Computed values

Task: estimate the DFT-PBEsol result for IrNi₅Zn₄ (110) (P4/mmm, no. 123) (7.4 Å film).
Answer: vacuum work function 4.8 eV

Task: estimate the DFT (r2SCAN) result for Ag substituting for Cu (site 1 of 2) in NiCu6Zn (P4/mmm) (1 in 24).
Answer: cell length a 5.108 angstrom, c lattice constant 3.587 angstrom, doped-site bond distance d_avg, averaged over the 12 nearest neighbours 2.606 angstrom and per-atom volume change ΔV/V0 1.689 %

Q: What does GAM give for A15 Mo₃Pt (Pm3̄n, no. 223) (remark: doubtful: it includes the strain energy of another functional's geometry)?
A: The ΔHf is 0.0 eV/atom.

Q: What does hybrid DFT (HSE06) give for Pd₂NiAu (112̄0) (R3̄m, no. 166) (8.3 Å film)?
A: The theoretical band-gap energy is 0.0 eV.

Q: What does HISS give for Cr₂Ag₂SbS₆ (C2/m, no. 12)?
A: The theoretical band-gap energy is 0.7 eV.

Task: estimate the MS1 result for a neutral selenium-on-tin antisite (next to 3 S and 3 Se) in SnGe₂SSe₂ (P3m1, no. 156) (36-atom cell, from the pure elements) (remark: doubtful: it includes the strain energy of another functional's geometry).
Answer: formation energy 0.6 eV

Task: estimate the PET-OMAD-S (machine-learned potential) result for Ca₆HfSe₆S₂ (I4/mmm, no. 139).
Answer: ΔHf -1.9 eV/atom

Q: What does hybrid DFT (HSE06) give for NaLaSe₂ (R3̄m, no. 166)?
A: The theoretical largest Eg near the Fermi energy is 3.010 eV and the theoretical highest occupied to lowest unoccupied eigenvalue gap is 3.010 eV.

Task: estimate the DFT (r2SCAN) result for LaZn₄ (Cmcm, no. 63).
Answer: cell length a 6.299 angstrom, cell length b 10.22 angstrom and c lattice constant 6.006 angstrom
In experiments on LaZn4 (Cmcm), a = 6.34, b = 10.312, c = 6.122 Å (296 K, diffraction, on the paper's own axes).

Task: estimate the DFT (LDA) result for D88 Ti₅Si₃.
Answer: average DOS within approximately ±0.4 eV of the Fermi level 0.740 states/eV per atom

Task: estimate the DFT-PBEsol result for V substituting for Mo in La2MoO6 (I41/acd) (1 in 4).
Answer: energy of substitution 0.7 eV

Q: What does HSEsol give for Mg₄PdAu₂ (R3̄m, no. 166)?
A: The theoretical band-gap energy is 0.0 eV.

Q: What does rev-vdW-DF2 give for La₂Pd₄As₃Te (P4̄m2, no. 115) (remark: doubtful: it includes the strain energy of another functional's geometry)?
A: The ΔHf is -0.8 eV/atom.

Q: What does PBEsol+DMFT give for Cs4CrTe4 (I-42m)?
A: The theoretical band-gap energy is 0.4 eV.

Q: What does PBEsol+DMFT give for Fe9PtNi2 (P4/mmm)?
A: The largest lasting magnetic moment of any d shell in the paramagnetic regime is 2.154 μ_B and the highest instantaneous on-site magnetic moment of the d electrons is 2.543 μ_B.

Task: estimate the DFT (LDA) result for Al₂Ga₃N₃As₂ (C2, no. 5) (remark: doubtful: it includes the strain energy of another functional's geometry).
Answer: energy of mixing ΔE_mix (reference states: Ga₅N₃As₂ and Al₅N₃As₂, both in space group C2) 25.58 meV/atom

Task: estimate the DFT-PBEsol result for RbCuFCl₂ (I4/mcm, no. 140) (remark: without LO-TO splitting).
Answer: highest Γ-point phonon frequency 431 cm⁻¹

Q: What does MS-PBEl give for a neutral missing selenium atom (next to 1 Ta and 2 W) in a sheet of TaWS₂Se₂ (36-atom cell)?
A: The average DOS within approximately ±0.4 eV of the Fermi level is 0.388 states/eV per atom.

Task: estimate the DFT (r2SCAN) result for BaMoO₃ (R3̄m, no. 166).
Answer: average DOS within approximately ±0.4 eV of the Fermi level 0.411 states/eV per atom

Q: What does hybrid DFT (HSE06) give for a neutral In vacancy (site 2 of 4) in ZnIn5Te8 (C2) (28-atom cell)?
A: The average DOS within approximately ±0.4 eV of the Fermi level is 0.253 states/eV per atom.

Task: estimate the hybrid DFT (HSE06) result for an indium-for-mercury substitution in Ag₂HgSnSSe₃ (Cm, no. 8) (1 in 4).
Answer: theoretical largest Eg near the Fermi energy 0.335 eV and theoretical highest occupied to lowest unoccupied eigenvalue gap 0.000 eV

Task: estimate the PET-OMat-S (machine-learned potential) result for Ni6In2SnSb (P-6m2).
Answer: bulk modulus K 122 GPa

Q: What does DFT (LDA) give for P substituting for Te in Cu2CdSnTe4 (I-42m) (1 in 16) (remark: doubtful: it includes the strain energy of another functional's geometry)?
A: The energy of substitution is 0.5 eV.

Task: estimate the PBEsol0 result for Ga₅As₄Sb (Cm, no. 8).
Answer: theoretical largest Eg near the Fermi energy 1.007 eV and theoretical highest occupied to lowest unoccupied eigenvalue gap 1.007 eV

Task: estimate the PBEsol+DMFT result for V3NbCo2 (P4/mmm).
Answer: largest lasting magnetic moment of any d shell in the paramagnetic regime 0.588 μ_B, highest instantaneous on-site magnetic moment of the d electrons 1.965 μ_B and effective mass enhancement 1.606

Task: estimate the DFT-PBEsol result for La₅InSe₄ (110) (I4/m, no. 87) (13.7 Å film).
Answer: average DOS within approximately ±0.2 eV of the Fermi level 0.483 states/eV per atom

Task: estimate the DD-RSH-CAM result for a neutral missing potassium atom in K₂SrNiN₆O₁₂ (Fm3̄, no. 202) (44-atom cell) (remark: doubtful: the k-mesh, or the interpolation on it, may be too coarse).
Answer: theoretical highest occupied to lowest unoccupied eigenvalue gap 0.769 eV

Q: What does DFT-PBEsol give for Ca₂Y₃LuO₈ (Cm, no. 8)?
A: The ΔHf is -3.4 eV/atom.

Task: estimate the DFT (r2SCAN) result for a neutral lanthanum-on-iridium antisite (site 3 of 3) in La₂Ir₄RhGe₃ (P4̄m2, no. 115) (30-atom cell).
Answer: average DOS within approximately ±0.4 eV of the Fermi level 0.537 states/eV per atom

Task: estimate the DFT (LDA) result for Ga substituting for Pt in LaPtCu4 (F-43m) (1 in 4).
Answer: average DOS within approximately ±0.4 eV of the Fermi level 0.446 states/eV per atom

Task: estimate the DFT (r2SCAN) result for a neutral missing hafnium atom (next to 3 C and 3 N) in Hf₃ZrC₂N₂ (C2/m, no. 12) (32-atom cell).
Answer: average DOS within approximately ±0.4 eV of the Fermi level 0.170 states/eV per atom

Q: What does hybrid DFT (HSE06) give for V₃Se₄ (010) (C2/m, no. 12) (8.3 Å film) (remark: not the ground state; doubtful)?
A: The vacuum work function is 4.9 eV.